Computed values

FeCoSn2 in P6/mmm
functional: MACE-MPA-0 (machine-learned potential)
K_0: 122 GPa

trigonal ordered SnS1.25Se0.75 in P3m1, no. 156, biaxial ε_∥ = -4.5%, (0001) plane
functional: B3LYP
computed smallest direct gap: 1.632 eV
experiment: unstrained SnS1.25Se0.75 (alloy, P-3m1): optical gap 1.71 eV (300 K, piezoreflectance)